With DFT (PBEsol), we obtain for Ba3GeO5 (I4/mcm) a crystal density of 6.063 g/cm3, an average nearest-neighbor distance of 2.188 angstrom, a lattice parameter a of 7.296 angstrom, a cell parameter along the c axis of 11.62 angstrom and a mean separation ⟨d⟩ between germanium and its 4 closest neighbors of 1.770 angstrom. Experiment gives Ba3GeO5 (tetragonal) a density of 5.79 g/cm³. With DFT (PBEsol), we obtain for GaAl3Sc4O12 (R3) a crystal density of 4.248 g/cm3, an average nearest-neighbor distance of 1.955 angstrom, a lattice parameter a of 5.088 angstrom, a cell parameter along the c axis of 27.32 angstrom, a mean separation ⟨d⟩ between aluminum and its 6 closest neighbors of 1.952 angstrom and a mean separation ⟨d⟩ between gallium and its 6 closest neighbors of 2.028 angstrom. Calculations on Ga3InP2As2 (Pm) with DFT (PBEsol) yield a crystal density of 4.918 g/cm3, an average nearest-neighbor distance of 2.397 angstrom, a lattice parameter a of 6.574 angstrom, a b of 3.988 angstrom, a cell parameter along the c axis of 6.901 angstrom and an angle β between the conventional lattice vectors a and c of 90.10 °. With PBE+D3(BJ), we obtain for Pb3CaI8 (P-3m1) a crystal density of 5.617 g/cm3, an average nearest-neighbor distance of 3.175 angstrom, a lattice parameter a of 9.085 angstrom, a cell parameter along the c axis of 6.935 angstrom, a mean separation ⟨d⟩ between lead and its 6 closest neighbors of 3.236 angstrom and a mean separation ⟨d⟩ between calcium and its 6 closest neighbors of 3.131 angstrom. Calculations on Y2AlInN4 (Pmm2) with DFT (PBEsol) yield a crystal density of 6.247 g/cm3, an average nearest-neighbor distance of 2.239 angstrom, a lattice parameter a of 3.263 angstrom, a b of 4.755 angstrom, a cell parameter along the c axis of 6.435 angstrom and a mean separation ⟨d⟩ between yttrium and its 6 closest neighbors of 2.369 angstrom. Calculations on ordered NbAs0.5P0.5 (Pc) with DFT (PBEsol) yield a crystal density of 7.412 g/cm3, an average nearest-neighbor distance of 2.544 angstrom, a lattice parameter a of 4.782 angstrom, a b of 4.782 angstrom, a cell parameter along the c axis of 6.196 angstrom and an angle β between the conventional lattice vectors a and c of 112.7 °. Calculations on CdZn3Te3Se (R3m) with DFT (r2SCAN) yield a crystal density of 5.590 g/cm3, an average nearest-neighbor distance of 2.581 angstrom, a lattice parameter a of 8.638 angstrom, a cell parameter along the c axis of 10.62 angstrom, a mean separation ⟨d⟩ between tellurium and its 4 closest neighbors of 2.685 angstrom and a mean separation ⟨d⟩ between selenium and its 4 closest neighbors of 2.552 angstrom. With DFT (PBEsol), we obtain for Al2Zn2MgSi3N8 (Pm) a crystal density of 4.032 g/cm3, an average nearest-neighbor distance of 1.809 angstrom, a lattice parameter a of 5.480 angstrom, a b of 3.052 angstrom, a cell parameter along the c axis of 9.991 angstrom and an angle β between the conventional lattice vectors a and c of 92.68 °. Calculations on Ba3BiN (P6_3/mmc) with DFT (PBEsol) yield a crystal density of 6.374 g/cm3, an average nearest-neighbor distance of 2.894 angstrom, a lattice parameter a of 7.579 angstrom, a cell parameter along the c axis of 6.652 angstrom and a mean separation ⟨d⟩ between bismuth and its 12 closest neighbors of 3.914 angstrom. Measurements on Ba3BiN (P63/mmc) find a = 7.613, c = 6.681 Å (Guinier powder XRD). With DFT (r2SCAN), we obtain for Zr6CO (P312) a crystal density of 6.411 g/cm3, an average nearest-neighbor distance of 2.279 angstrom, a lattice parameter a of 5.691 angstrom, a cell parameter along the c axis of 5.313 angstrom, a mean separation ⟨d⟩ between oxygen and its 6 closest neighbors of 2.295 angstrom and a mean separation ⟨d⟩ between carbon and its 6 closest neighbors of 2.276 angstrom. Calculations on Ge2HfSiN4O2 (P1) with DFT (PBEsol) yield a crystal density of 4.959 g/cm3, an average nearest-neighbor distance of 1.756 angstrom, a lattice parameter a of 5.175 angstrom, a b of 5.670 angstrom, a cell parameter along the c axis of 5.677 angstrom and a mean separation ⟨d⟩ between silicon and its 4 closest neighbors of 1.710 angstrom. With DFT (PBE), we obtain for AlBAs2 (P-4m2) a crystal density of 4.202 g/cm3, an average nearest-neighbor distance of 2.237 angstrom, a mean separation ⟨d⟩ between boron and its 4 closest neighbors of 2.175 angstrom and a mean separation ⟨d⟩ between aluminum and its 4 closest neighbors of 2.423 angstrom.